Simulation summary

InSbSeTe2 (C2/m), +2% uniaxial strain along [010]
functional: r2SCAN+D3(BJ)
energy relative to the unstrained cell: 2.077 meV/atom
uniaxial stress, positive in tension: 1.086 GPa

Ta2Ir (I4/mmm)
functional: HSE
volume: 16.7 Å³ per atom

SrBaCu2As2 (P-3m1)
functional: PBEsol+SOC
density of states within about 0.2 eV of the Fermi level: 0.160 states/eV per atom

Na2SnZrTe4 (P2/m)
functional: OFR2
formation energy: -0.83 eV per atom

RbKZnO2 (I4mm)
functional: r2SCAN+D3(BJ)
formation energy: -1.44 eV per atom

Ca3PBr3 (Pm-3m), -1.5% uniaxial strain along [001]
functional: r²SCAN
volume: 28.5 Å³ per atom

BaLaNi2As2 (P-3m1)
functional: SCAN
calculated band gap: 0.00 eV

Cu2SnCl6 (R-3)
functional: LDA
volume: 20.6 Å³ per atom

Mg2ZnO3 (I4/mmm), -2.4% uniaxial strain along [110]
functional: G0W0+BSE
refractive index at 589 nm with excitons: 1.857

zinc-blende ZnS (F-43m), +1.6% biaxial strain in the (110) plane
functional: PET-MAD-S 1.6 (machine-learned potential)
volume: 20.0 Å³ per atom
experiment: unstrained ZnS (F-43m): volume = 19.09 Å³/atom (diffraction)

RaAuSeF (P4/nmm)
functional: HSE
volume: 23.5 Å³ per atom

HfPdAgAl (F-43m), under 20 GPa pressure
functional: HISS+SOC
calculated band gap: 0.00 eV

Ba2AgAuAs2 (P-6m2)
functional: GGA-PBEsol
bulk modulus: 56 GPa

BaCa2S3 (P-3m1)
functional: GGA-PBEsol
bulk modulus: 55 GPa

CdPbC4N4S4 (C2)
functional: SevenNet-l3i5 (machine-learned potential)
lowest optical phonon at the zone centre (negative if imaginary): 35.77 cm⁻¹

Cs3LaY2S6 (Cm), same cell size and shape as Cs3LaSc2S6
functional: GGA-PBEsol
lowest optical phonon at the zone centre (negative if imaginary): 63.54 cm⁻¹
mean electronic relative permittivity: 5.435
long-wavelength refractive index (mean over directions): 2.331

V3Zn6Al2Ga (C2/m), at 6 GPa
functional: PET-OMAD-S (machine-learned potential)
remark: without LO-TO splitting
highest zone-center phonon frequency: 374 cm⁻¹

TlAuI2 (C2/m), ε_[001] = +0.5%, uniaxial
functional: HSE
calculated band gap: 2.43 eV

Cs3AgF4 (Immm)
functional: vdW-DF3-opt2
mean electron effective mass: 0.62 electron masses

BeZn3S4 (P-43m)
functional: PET-OMat-S (machine-learned potential)
volume: 18.6 Å³ per atom

WRu3Al2 (P4/mmm), -1% biaxial strain in the (100) plane
functional: HISS
density of states within about 0.2 eV of the Fermi level: 0.250 states/eV per atom
mean in-plane stress, positive in tension: -4.545 GPa

B2NP (Pmn2_1)
functional: r²SCAN
mean electron effective mass: 0.61 electron masses

Ta2PtCu3 (R-3m)
functional: EAM (force field)
lowest optical phonon at the zone centre (negative if imaginary): 24.01 cm⁻¹

CaIn3 (Pm-3m)
functional: GGA-PBEsol
elastic constant C44: 28.53 GPa
Drude plasma energy (mean over directions): 7.230 eV
resistivity times mean free path, ρλ (mean over directions): 10.12 10⁻¹⁶ Ω m²
Poisson's ratio (Hill average): 0.258
longitudinal speed of sound in a polycrystal: 3.459 km/s
transverse speed of sound in a polycrystal: 1.975 km/s

Na2TlPO4 (Imm2)
functional: GW (G₀W₀@r2SCAN)
calculated band gap: 5.48 eV

IrIn2 (Fm-3m)
functional: SevenNet-0 (machine-learned potential)
volume: 22.2 Å³ per atom

MgZn3S2Te2 (C2), +0.8% uniaxial strain along [100]
functional: HSE
lowest optical phonon at the zone centre (negative if imaginary): 69.08 cm⁻¹

1T-PdSe2 (P-3m1), under 20 GPa pressure
functional: rev-vdW-DF2
remark: without LO-TO splitting
highest zone-center phonon frequency: 261 cm⁻¹
experiment: PdSe2 (orthorhombic puckered pentagonal layered, Pbca) at ambient pressure: highest zone-centre phonon = 271.5 cm⁻¹ (300 K, Raman)

CaSc3N (Pm-3m)
functional: GGA-PBEsol
density of states within about 0.2 eV of the Fermi level: 1.381 states/eV per atom
shear modulus (Hill average): 30.45 GPa
Young's modulus (Hill average): 80.30 GPa
elastic constant C11: 96.25 GPa
elastic constant C12: 62.52 GPa
elastic constant C44: 45.21 GPa

BaRh2Mg3 (P6/mmm)
functional: r2SCAN+SOC
calculated band gap: 0.00 eV

MgZnSi2P4 (I-4)
functional: DD-r2SCANH+SOC
calculated band gap: 2.16 eV

Sc6Bi2SbS3 (C2/m), -1.6% uniaxial strain along [010]
functional: GGA-PBEsol
volume: 20.7 Å³ per atom